Calculated properties

Compound; Symmetry; Case; Theory; Remark; Result; lab value
gas-phase dissociation WOCl4(NCMe)⁺ → WCl4(NCMe)⁺ + O; -; NCMe: acetonitrile; ωB97M-V//ωB97X-D3(BJ); not checked against measurements; dissociation energy at 0 K 3.46 eV; -
the reaction BH3* → BH2* + H* on Mo(110) precovered with 23.2 B per nm²; -; 1.12 nm² cell; harmonic transition-state theory on RPBE//rev-vdW-DF2; -; "log10 of the forward rate constant in s⁻¹ (200 °C) 12.6; log10 of the forward rate constant in s⁻¹ (300 °C) 12.7; log10 of the forward rate constant in s⁻¹ (400 °C) 12.8; log10 of the reaction probability per collision from the gas (300 °C) 0.0"; -
the gas-phase dissociation TiCl2(NEt2) → TiCl2 + NEt2; -; -; ωB97M-V//ωB97X-D3(BJ); not checked against measurements; bond dissociation energy at 0 K 3.30 eV; -
TiSi; Pnma; antisite disorder, long-range order parameter 0.75, where 1 is ordered and 0 random; PBEsol; "run without spin, though such a defect may be magnetic; the lattice partly rebuilt itself on relaxing; a cell changed shape, which a film might not allow"; "density of states at the Fermi level 0.62 states/(eV atom); energy above the perfect crystal 0.285 eV/atom"; -
the reaction Pt(MeCp)(CH3)3(g) + SiH3CH3(g) → PtSi(s) + cyclo[C(CH2)CHCHCHCH](g) + 2 C2H4(g) + 4 H2(g); -; -; rev-vdW-DF2; this method missed its lab check, putting depositions too far uphill; "electronic reaction energy 1.02 eV; reaction free energy with each gas at 1 bar (200 °C) -2.52 eV; reaction free energy with each gas at 1 bar (300 °C) -3.12 eV; reaction free energy with each gas at 1 bar (400 °C) -3.72 eV"; -
an isolated pair of neutral Sc and I atoms; -; lowest electronic state found, head-on collision, by centre-of-mass energy; scalar-relativistic PBE0; not checked against measurements; "distance of closest approach (at 1 eV) 1.987 Å; distance of closest approach (at 3 eV) 1.903 Å; distance of closest approach (at 10 eV) 1.722 Å; distance of closest approach (at 30 eV) 1.477 Å; distance of closest approach (at 100 eV) 1.157 Å; distance of closest approach (at 300 eV) 0.871 Å"; -
gaseous Ta(OH)2⁻; -; triplet, anion of: dihydroxotantalum; r2SCAN-D4//ωB97X-D3(BJ); the singlet is spin-contaminated, so the true gap is probably about twice this; electronic energy of the singlet relative to the triplet 0.01 eV; -
tetragonal (P42/nmc) HfO2 with Ba on 9.38% of the cation sites and compensating vacancies on 4.69% of the O sites; -; stress-free, one quasi-random Hf29Ba3O61 cell; LDA; "the same calculation in r2SCAN+rVV10 missed its lab check; the tetragonal cell is distorted, and is tetragonal only on average"; "mean static permittivity (at fixed strain) 29.4; lowest principal static permittivity (at fixed strain) 23.6; middle principal static permittivity (at fixed strain) 27.5; highest principal static permittivity (at fixed strain) 37.1"; -
Cu (copper); Fm-3m; free-standing 0.62 nm thick (111) film, 3 atomic layers thick, top surface covered by an ordered fluorine overlayer at 9 atoms nm⁻², T = 300 K, current ∥ [1-21]; r²SCAN; not checked against measurements; "ballistic conductance per width 7.75 G₀/nm; ballistic conductance per cross-sectional area 0.970 ×10¹⁵ S/m²; ratio to the bulk's ballistic conductance per area 0.860; ratio to the bulk's conductivity (at the same constant relaxation time) 0.657; ratio to the clean film's ballistic conductance (along the same crystal direction) 0.814"; -
chlorine-covered silicon (110) surface; -; "reaction PH3(g) + Cl* → PH2* + HCl(g) (exchange with a surface group; the two bonds swap partners) at a surface Si atom, surface cell area 1.25 nm²"; rev-vdW-DF2//r2SCAN+rVV10; "not checked against measurements; includes the strain of a crowded layer"; "activation barrier (from the adsorbed state) 3.14 eV; transition-state energy (relative to the separated reactants) 2.96 eV; reverse barrier (from the adsorbed products) 2.71 eV; overall barrier (largest rise from any state to a later one, desorption included) 3.14 eV"; -
bare NiAl(110) surface; -; "F atom (bonded to Mo; F-Mo 1.87 Å) of intact adsorbed MoF6, coverage 1.08 × 10¹⁴ cm⁻²"; RPBE ΔSCF on r2SCAN+rVV10 geometries; "not checked against measurements; partly dissociated, with a bond stretched by over 18%"; core-level F 1s binding-energy shift (relative to F bonded to Mo in gaseous MoF6, after adding the adsorbate-free surface's work function) -5.01 eV; -
GaSb (gallium antimonide); F-43m; Al on Ga's site at the coherent twin boundary on (111), rotational twin, charge state 0; r²SCAN; -; "Bader charge of Al (on the site nearest the fault plane) 1.82 e; distance from Al to its nearest atom (on the site nearest the fault plane) 2.669 Å; Bader charge of Al (far from the fault) 1.82 e; distance from Al to its nearest atom (far from the fault) 2.668 Å; relaxation volume (far from the fault) 1.4 Å³"; -
amorphous Si3N4 with 4.3 NH2 and 4.3 NH per nm²; -; "reaction N-H* + MoO2Cl2 → N-MoO2Cl* + HCl at a full inhibitor layer of acetic acid (bound by AcOH + NH2* → C2H3O2* + NH3; 4.3 per nm²), less one molecule per cell,, 1.16 nm² cell, gas at 10 Pa"; transition-state theory on HSE06-D3(BJ)//r2SCAN+rVV10; "not checked against measurements; its edge-sharing tetrahedra may be unusually reactive; one patch of a glass that a learned potential made; the slab has a lower form; with estimated vibrations"; "log10 of the net rate per site in s⁻¹, ignoring competing reactions (250 °C) 1.6; log10 of the net rate per site in s⁻¹, ignoring competing reactions (400 °C) 1.3; log10 of the net rate per site in s⁻¹, ignoring competing reactions (550 °C) 1.0"; -
reaction H2* → 2 H* on Ru(0001) precovered with 1.9 dmpd per nm²; -; 1.59 nm² cell, dmpd: 2,4-dimethylpentadienyl; rev-vdW-DF2; -; "H-H distance in the transition state (breaking bond) 1.08 Å; magnitude of the transition state's imaginary frequency (rigid slab) 534 cm-1; net Bader charge on the adsorbate in the transition state -0.14 e"; -
gaseous Zr(NEtMe)2; -; name: bis(ethylmethylamido)zirconium; B2GP-PLYP-D3(BJ)//ωB97X-D3(BJ); "not checked against measurements; a ground state's spin is unsure"; "vertical ionization energy 5.49 eV; adiabatic ionization energy (the cation is rearranged) 4.94 eV"; -
the reaction cyclo[C(CH2CH3)CH2CH2CH2CH2]* → cyclo[C(CH2CH3)CH2CH2CH2CH]* + H* on Co(0001); -; -; harmonic transition-state theory on RPBE//rev-vdW-DF2; -; "log10 of the forward rate constant in s⁻¹ (200 °C) 9.1; log10 of the forward rate constant in s⁻¹ (300 °C) 9.8; log10 of the forward rate constant in s⁻¹ (400 °C) 10.2; log10 of the backward rate constant in s⁻¹ (300 °C, per site at unit coverages) 5.1"; -
4H-SiC (P63mc) with B on 2.78% of the Si sites (1.3×10²¹ cm⁻³); -; periodic array of neutral dopants, site beside 4 C (hexagonal), at the undoped r2SCAN lattice, site symmetry 3m, no spin-orbit coupling; TASK on r2SCAN geometries; "the same calculation in HSE06 missed its lab check; another form is close in energy, and other methods may prefer it"; calculated change in the band gap on doping (between the host-like band edges) -0.055 eV; -
ZnInGaO4; R3m; Bi on Zn's site; DD-RSH-CAM; a further charge may be stable; "highest stable charge 3 e; lowest stable charge 0.00 e"; -
Ti2N; P42/mnm; -; RPBE on r2SCAN geometries; -; formation energy -1.18 eV per atom; formation enthalpy = -397.4 kJ/mol (handbook value quoted as experimental)
α-cristobalite SiO2(101) with 4.9 single silanols per nm²; -; "reaction O-MoOCl3* + H2O → O-MoCl3(OH)2* (addition across a double bond; following O-H* + MoOCl4 → O-MoOCl3* + HCl; the grafted Mo is bonded to one O of the surface), 1.63 nm² cell"; transition-state theory on r2SCAN+rVV10; "not checked against measurements; a higher saddle may lie on the way"; "log10 of the rate of crossing the barrier in s⁻¹ (from the gas at 1 Torr, per free site, 200 °C) -5.9; log10 of the rate of crossing the barrier in s⁻¹ (from the gas at 1 Torr, per free site, 300 °C) -4.6; log10 of the rate of crossing the barrier in s⁻¹ (from the gas at 1 Torr, per free site, 400 °C) -3.7; log10 of the rate constant of crossing the barrier in s⁻¹ (from the adsorbed state, 100 °C) -8.7; log10 of the rate constant of crossing the barrier in s⁻¹ (from the adsorbed state, 200 °C) -4.2; log10 of the rate constant of crossing the barrier in s⁻¹ (from the adsorbed state, 300 °C) -1.3"; -
h-boron nitride; -; Pd_i; r2SCAN+rVV10; -; "Bader charge of the Pd atom (defect charge +2) 0.70 e; Bader charge of the Pd atom (defect charge +1) 0.45 e; Bader charge of the Pd atom (defect charge 0) 0.10 e; Bader charge of the Pd atom (defect charge -2) -0.46 e"; -
unsupported 12-cation-layer (011) slab cleaved from ferroelectric o-HfO2 (Pca21); -; polar axis along c, clean surfaces; PBEsol on r2SCAN+rVV10 geometries; "not checked against measurements; it may have no barrier to the lower form; only metastable"; vacuum level at the polarization's positive face minus that at its negative face -2.72 eV; -
the aqueous cleavage of the Si-O bond of Si(OSiH3)2(OCH3)-OSiH3 (a cluster model of SiO2) by HF; -; 3 further explicit waters, etchant at 1 mol/L, associative path; ωB97M-V/SMD//B3LYP-D4; this method missed its lab check; "gas-phase electronic part of the Gibbs energy barrier at 25 °C 6.3 kJ/mol; continuum solvation part of the Gibbs energy barrier at 25 °C -5.9 kJ/mol; zero-point part of the Gibbs energy barrier at 25 °C 6.8 kJ/mol; thermal enthalpy part of the Gibbs energy barrier at 25 °C -3.4 kJ/mol; entropic (-TΔS) part of the Gibbs energy barrier at 25 °C 61.6 kJ/mol"; -
gaseous AlMe2(NH3)⁺; -; singlet, cation of: amminedimethylaluminium; ωB97X-D3(BJ); -; "Al-C distance (center to ligand) 1.916 Å; Al-N distance 2.014 Å; C-Al-C angle 143 degrees; C-Al-N angle 108 degrees"; -
rock salt AlN with Ga on 66.7% of the cation sites; -; stress-free, one quasi-random Ga32Al16N48 cell; r2SCAN+rVV10; this method missed its lab check; energy relative to the wurtzite phase 734.5 meV per formula unit; -
[TiCl6]²⁻ anion in water; -; singlet with an octahedral ligand arrangement; B3LYP-D4/C-PCM with 12 explicit outer waters; -; "mean bond length from Ti to Cl 2.369 Å; number of hydrogen bonds donated to the outer waters 0.00; number of hydrogen bonds accepted from the outer waters 5"; -
near-interfacial V_O in an amorphous Al2O3/InGa3Zn2O8 bilayer, both layers amorphous; -; 1.2 Å deep in the a-Al2O3 layer measured from interface 1, bonded to 2 Al and 1 Ga; r²SCAN; "one site in one model; one charge is only metastable; includes a wider rearrangement of the stack; not converged with the cell's size; the same calculation in HSE06 missed its lab check"; transition level above valence band of amorphous InGa3Zn2O8 (+1/0) 1.81 eV; -
gas-phase reaction cyclo[C(CCH)CHCHCHCHCH] → cyclo[C(CCH)CHCCCHCH] + H2; -; -; PBE0-D3(BJ); not checked against measurements; "reaction enthalpy at 298 K 418.3 kJ/mol; reaction entropy at 298 K and 1 bar 136 J/(mol K)"; -
gas-phase reaction Ir(EtCp)(chd) → Ir(chd) + EtCp; -; chd: 1,3-cyclohexadiene; r2SCAN+rVV10//PBE0-D3(BJ); not checked against measurements; reaction enthalpy at 298 K 494.1 kJ/mol; -
aqueous conversion of [MoO2(O2)(H2O)2] (roughly trigonal prismatic, singlet, ligand bound by 2 O) to [MoO(O2)(OH)2(H2O)2] (pentagonal bipyramidal, singlet, ligand bound by 2 O); -; "balanced by liquid water; ligand, in any protonation state: peroxide"; PBE0-D3(BJ)/SMD//B3LYP-D4 with no outer waters; not checked against measurements; standard Gibbs energy change at 25 °C 19.8 kJ/mol; -
HCl + Si(NH2)4 → NH3 + SiCl(NH2)3 (in water); -; in pure water, 1 M undissociated molecules, continuum solvation only; ωB97M-V/C-PCM//B3LYP-D4; checked against only a few measurements; Gibbs energy of reaction at 25 °C -54.1 kJ/mol; -
amorphous In-Zn oxide (In:Zn = 2:1); -; "O atom (bonded to 4 In; 3.94 Å from the defect) at interstitial H (charge +1; as a hydroxyl; nearest metals Zn at 2.4 Å, Zn at 2.5 Å, In at 2.6 Å, In at 2.7 Å and In at 2.9 Å)"; r²SCAN; "not checked against measurements; a learned potential made the glass; without the cell's charged background, about 0.2 eV higher per unit of positive charge; with the core hole its sign may differ"; "initial-state O 1s binding-energy shift (relative to its element's mean in the defect-free film) -0.23 eV; initial-state O 1s binding-energy shift (relative to the same atom without the defect) 0.17 eV"; -